First-principles data

* AlPtCu2 (space group P2/m): EAM (force field) (remark: doubtful: it relaxed to a cell whose proportions differ from the given one's by over 8%) K0 126 GPa
* body-centered cubic Nb: DFT-PBEsol K0 183 GPa [lab value: bulk modulus 171.8 GPa (bcc, single crystal)]
* Ti4CN3 (space group C2/m, #12): GFN1-xTB (tight binding) K0 243 GPa
* ruthenium niobium nitride Ru3Nb2N5 (space group R-3m, #166): PET-OMat-S (machine-learned potential) K0 287 GPa
* Au (space group Fm-3m, #225): EAM (force field) K0 146 GPa [lab value: bulk modulus 166 GPa (fcc)]
* HfNbVIrO8 (space group Pmmm, #47): PET-OMat-S (machine-learned potential) K0 213 GPa
* cadmium lead selenide CdPbSe2 (space group R-3m, #166): DFT (LDA) K0 69 GPa
* zinc-blende AlSb: PBE+D3(BJ) K0 55 GPa [lab value: bulk modulus 59.2 GPa (298 K, adiabatic)]
* K2MnPI (space group Ima2, #46): MACE-MPA-0 (machine-learned potential) (remark: not the ground state) K0 18 GPa
* diamond cubic Si: DFT (LDA) K0 97 GPa [lab value: bulk modulus 99 GPa (diamond)]
* B2 HfRu (space group Pm-3m, #221): MACE-MPA-0 (machine-learned potential) K0 196 GPa
* B2Al3P4As (space group R3m, #160): DFT-PBEsol K0 98 GPa
* indium aluminum arsenide In2AlAs3 (space group P3m1, #156), keeping the In2GaAs3 lattice: SevenNet-0 (machine-learned potential) K0 48 GPa
* Ge3Br2I4 (space group P-3m1, #164): DFT (LDA) K0 21 GPa
* PdCd3 intermetallic (space group Pm-3m, #221): PET-MAD-S 1.6 (machine-learned potential) K0 85 GPa
* hexagonal CdSe: DFT-PBE K0 45 GPa [lab value: bulk modulus 53 GPa]
* Ge3C (space group P-6m2, #187): DFT-PBE K0 75 GPa
* KPdF3 (space group Pm-3m): DFT (r2SCAN) K0 81 GPa
* Ba2OsInO6 (space group Fm-3m): DFT (r2SCAN) (remark: not the ground state) K0 161 GPa
* CdZn3O4 (space group Cm), P1 order with 46% unlike pairs: SevenNet-0+D3(BJ) (machine-learned potential) K0 128 GPa
* niobium arsenide NbAs (space group I41md, #109), keeping the NbP lattice: DFT-PBEsol K0 265 GPa [lab value: NbAs (tetragonal, I41md): bulk modulus 180 GPa (high-pressure XRD)]
* rock-salt SnSe (space group Fm-3m, #225): DFT-PBE K0 50 GPa [lab value: SnSe (alpha-SnSe, GeS type, orthorhombic Pnma): bulk modulus 31.1 GPa (synchrotron powder XRD in DAC)]
* calcium cadmium zinc sulfide CaCdZn6S8 (space group P-42m, #111): DFT-PBE K0 62 GPa
* B1 HfC: optB88-vdW K0 243 GPa [lab value: bulk modulus 243 GPa (rock salt, single crystal, from measured single-crystal elastic constants)]
* Co2AgCu intermetallic (space group P-6m2, #187): EAM (force field) K0 141 GPa
* Fe (space group Fm-3m, #225): DFT-PBEsol K0 297 GPa [lab value: Fe (bcc, Im-3m): bulk modulus 168 GPa]
* cobalt nickel boride CoNiB (space group Ima2, #46): MACE-MPA-0 (machine-learned potential) K0 246 GPa
* hafnium zirconium niobium nitride HfZr2Nb2N5 (space group I4mm, #107): SevenNet-l3i5 (machine-learned potential) K0 267 GPa
* yttrium phosphide YP (space group Fm-3m, #225): PET-OMat-S (machine-learned potential) K0 82 GPa
* theta-TaN (space group P-6m2): DFT (r2SCAN) K0 361 GPa [lab value: bulk modulus 351 GPa (powder, in situ high-pressure X-ray diffraction)]
* ordered Hg0.375Zn0.625Te (space group P3m1, #156): PET-OMat-S (machine-learned potential) K0 38 GPa
* Co (space group Fm-3m, #225): DFT (LDA) K0 275 GPa [lab value: bulk modulus 182 GPa (300 K)]